DFT results

When RuMo2N3 (P-6m2, #187) is calculated with DFT-PBEsol, the density is 9.361 g/cm³, the mean distance to the nearest neighbour is 2.118 Å, the lattice constant a is 2.833 Å, the lattice constant c is 8.551 Å and the mean distance from the Ru site to its 6 nearest neighbours is 2.292 Å.

We ran DFT-PBEsol on NbHfSr2O6 (P4/mmm, #123) and found that its density is 6.746 g/cm³, its mean distance to the nearest neighbour is 2.185 Å, its lattice constant a is 5.738 Å, its lattice constant c is 4.057 Å and its mean distance from the Nb site to its 6 nearest neighbours is 2.013 Å.

When ZrWO5 (I4mm) is calculated with DFT-PBE, the density is 4.247 g/cm³, the mean distance to the nearest neighbour is 1.879 Å, the lattice constant a is 5.335 Å, the lattice constant c is 9.754 Å and the mean distance from the Zr site to its 5 nearest neighbours is 2.037 Å.

We ran DFT-PBE on TiWTa2O8 (Pm, #6) and found that its density is 8.628 g/cm³, its mean distance to the nearest neighbour is 2.005 Å, its lattice constant a is 4.880 Å, its lattice constant b is 2.909 Å, its lattice constant c is 9.784 Å and its β of the conventional cell is 90.91 °.

When AlNaHg2As2 (Ibam, #72) is calculated with DFT-PBE, the density is 6.499 g/cm³, the mean distance to the nearest neighbour is 2.689 Å, the lattice constant a is 7.552 Å, the lattice constant b is 11.51 Å, the lattice constant c is 7.066 Å and the mean distance from the Hg site to its 14 nearest neighbours is 3.592 Å.

We ran DFT-PBEsol on SnCu (R-3m) and found that its density is 8.322 g/cm³, its mean distance to the nearest neighbour is 2.730 Å, its lattice constant a is 3.258 Å, its lattice constant c is 11.87 Å and its mean distance from the Sn site to its 12 nearest neighbours is 2.994 Å.

When ordered Ge0.5Si0.5O2 (C222_1, #20) is calculated with DFT-PBE, the density is 2.979 g/cm³, the mean distance to the nearest neighbour is 1.655 Å, the lattice constant a is 7.181 Å, the lattice constant b is 7.190 Å, the lattice constant c is 7.114 Å and the mean distance from the Ge site to its 4 nearest neighbours is 1.754 Å.

We ran DFT-PBEsol on CoPtSi (F-43m, #216) and found that its density is 11.49 g/cm³, its mean distance to the nearest neighbour is 2.365 Å, its lattice constant a is 5.463 Å and its mean distance from the Co site to its 4 nearest neighbours is 2.365 Å.

We ran DFT-PBEsol on Al2PdLi (Fm-3m, #225) and found that its density is 5.026 g/cm³, its mean distance to the nearest neighbour is 2.618 Å, its lattice constant a is 6.047 Å and its mean distance from the Pd site to its 8 nearest neighbours is 2.618 Å. In the lab, it shows a = 6.046 Å (diffraction).

We ran DFT-PBE on ordered Cd0.5Zn0.5Se (R-3m, #166) and found that its density is 6.492 g/cm³, its mean distance to the nearest neighbour is 2.743 Å, its lattice constant a is 3.919 Å, its lattice constant c is 19.37 Å and its mean distance from the Cd site to its 6 nearest neighbours is 2.858 Å.

When ZrHf2GeO8 (R3m, #160) is calculated with DFT (r2SCAN), the density is 8.628 g/cm³, the mean distance to the nearest neighbour is 2.110 Å, the lattice constant a is 3.557 Å, the lattice constant c is 34.18 Å and the mean distance from the Ge site to its 8 nearest neighbours is 2.089 Å.

We ran DFT (r2SCAN) on WTiNa2O6 (P4/mmm, #123) and found that its density is 5.359 g/cm³, its mean distance to the nearest neighbour is 2.027 Å, its lattice constant a is 3.856 Å, its lattice constant c is 7.786 Å and its mean distance from the W site to its 6 nearest neighbours is 1.909 Å.

When MgAs2O5 (Cmcm, #63) is calculated with DFT-PBEsol, the density is 4.455 g/cm³, the mean distance to the nearest neighbour is 1.894 Å, the lattice constant a is 3.784 Å, the lattice constant b is 9.693 Å, the lattice constant c is 10.33 Å and the mean distance from the As site to its 6 nearest neighbours is 2.024 Å.

We ran DFT-PBEsol on 6H-SiC (P6_3mc, #186) (started as P63mc) and found that its density is 3.204 g/cm³, its mean distance to the nearest neighbour is 1.889 Å, its lattice constant a is 3.084 Å, its lattice constant c is 15.13 Å and its shortest distance from Si to another atom is 1.888 Å. Experiment gives it a density of 3210 kg/m³ (6H, 300 K) and a = 3.082, c = 15.12 Å (α, 298 K).

We ran DFT-PBEsol on MgS (F-43m) and found that its density is 2.078 g/cm³, its mean distance to the nearest neighbour is 2.446 Å, its lattice constant a is 5.648 Å and its mean distance from the Mg site to its 4 nearest neighbours is 2.446 Å. Measurements on it find a = 5.62 Å (zincblende). Measurements on MgS (cubic, Fm-3m) find a density of 2.68 g/cm³ (298 K).

When W3Se4Te2 (P3m1, #156) is calculated with rVV10, the density is 8.956 g/cm³, the mean distance to the nearest neighbour is 2.632 Å, the lattice constant a is 3.428 Å, the lattice constant c is 20.45 Å and the mean distance from the W site to its 6 nearest neighbours is 2.656 Å.

When ReMoSe4 (P-6m2, #187) is calculated with rVV10, the density is 7.712 g/cm³, the mean distance to the nearest neighbour is 2.570 Å, the lattice constant a is 3.392 Å, the lattice constant c is 12.92 Å and the mean distance from the Se site to its 3 nearest neighbours is 2.570 Å.

We ran DFT (r2SCAN) on GaAuCs2I6 (P4/mmm, #123) and found that its density is 5.431 g/cm³, its mean distance to the nearest neighbour is 3.095 Å, its lattice constant a is 5.816 Å, its lattice constant c is 11.69 Å and its mean distance from the Ga site to its 6 nearest neighbours is 2.854 Å.

We ran DFT-PBEsol on W2HfGeO8 (P4/mmm, #123) and found that its density is 10.24 g/cm³, its mean distance to the nearest neighbour is 2.105 Å, its lattice constant a is 3.497 Å, its lattice constant c is 9.898 Å and its mean distance from the W site to its 4 nearest neighbours is 2.044 Å.

When Ni3O4 spinel is calculated with DFT-PBEsol, the density is 6.200 g/cm³, the mean distance to the nearest neighbour is 1.891 Å, the lattice constant a is 8.012 Å and the mean distance from the Ni site to its first shell of neighbours is 1.913 Å.

We ran DFT (r2SCAN) on tiemannite (HgSe) (+1.2% biaxial strain in the (001) plane) and found that its density is 7.779 g/cm³, its mean distance to the nearest neighbour is 2.687 Å, its shortest distance from Se to its first shell of neighbours is 2.687 Å, its longest distance from Se to its first shell of neighbours is 2.687 Å and its strain normal to the (001) plane is -1.871 %. Experiment gives unstrained HgSe (F-43m) a density of 8.26 g/cm³ (298 K).

When Sn4Ag3 (I4/mmm, #139) is calculated with DFT (r2SCAN), the density is 8.237 g/cm³, the mean distance to the nearest neighbour is 2.995 Å, the lattice constant a is 3.170 Å, the lattice constant c is 32.05 Å and the mean distance from the Sn site to its first shell of neighbours is 3.375 Å.

We ran DFT-PBE on antifluorite Li2S (Fm-3m) (+1.2% biaxial strain in the (110) plane) and found that its density is 1.616 g/cm³, its mean distance to the nearest neighbour is 2.473 Å, its shortest distance from Li to its first shell of neighbours is 2.473 Å, its longest distance from Li to its first shell of neighbours is 2.496 Å and its strain normal to the (110) plane is -0.517 %. Experimentally, unstrained Li2S (Fm-3m) has a density of 1.66 g/cm³ (given as specific gravity).

We ran DFT-PBE on YSi2NbO8 (I-4m2) and found that its density is 4.485 g/cm³, its mean distance to the nearest neighbour is 1.730 Å, its lattice constant a is 6.733 Å, its lattice constant c is 5.978 Å and its mean distance from the Y site to its 8 nearest neighbours is 2.298 Å.

When Ti2VSi6 (Fmmm, #69) is calculated with DFT-PBE, the density is 4.187 g/cm³, the mean distance to the nearest neighbour is 2.603 Å, the lattice constant a is 4.525 Å, the lattice constant b is 8.126 Å, the lattice constant c is 13.60 Å and the mean distance from the Ti site to its 10 nearest neighbours is 2.663 Å.

When TaVC2 (P-6m2) is calculated with DFT-PBE, the density is 8.806 g/cm³, the mean distance to the nearest neighbour is 2.085 Å, the lattice constant a is 3.612 Å, the lattice constant c is 4.272 Å and the mean distance from the V site to its 5 nearest neighbours is 2.106 Å.

When NaInO (P-42m, #111) is calculated with DFT-PBEsol, the density is 3.965 g/cm³, the mean distance to the nearest neighbour is 2.183 Å, the lattice constant a is 5.032 Å, the lattice constant c is 10.17 Å and the mean distance from the Na site to its 2 nearest neighbours is 2.179 Å.

We ran DFT-PBE on V2HF (P-4m2, #115) and found that its density is 4.846 g/cm³, its mean distance to the nearest neighbour is 1.824 Å, its lattice constant a is 2.838 Å, its lattice constant c is 5.187 Å and its mean distance from the V site to its 2 nearest neighbours is 1.708 Å.

We ran DFT-PBE on MoTaN2 (P-6m2, #187) and found that its density is 11.98 g/cm³, its mean distance to the nearest neighbour is 2.211 Å, its lattice constant a is 2.917 Å, its lattice constant c is 5.734 Å and its mean distance from the Mo site to its 6 nearest neighbours is 2.211 Å.

When ReWS2Te2 (P-6m2, #187) is calculated with rev-vdW-DF2, the density is 8.822 g/cm³, the mean distance to the nearest neighbour is 2.570 Å, the lattice constant a is 3.403 Å, the lattice constant c is 12.94 Å and the mean distance from the W site to its 6 nearest neighbours is 2.718 Å.

When MoWSe6 (P4mm) is calculated with DFT-PBEsol, the density is 4.744 g/cm³, the mean distance to the nearest neighbour is 2.335 Å, the lattice constant a is 6.617 Å, the lattice constant c is 6.025 Å and the mean distance from the Se site to its first shell of neighbours is 2.390 Å.

We ran DFT-PBE on PdCoF4 (Cmmm, #65) and found that its density is 5.069 g/cm³, its mean distance to the nearest neighbour is 2.040 Å, its lattice constant a is 6.982 Å, its lattice constant b is 7.031 Å, its lattice constant c is 3.221 Å and its mean distance from the Pd site to its 6 nearest neighbours is 2.221 Å.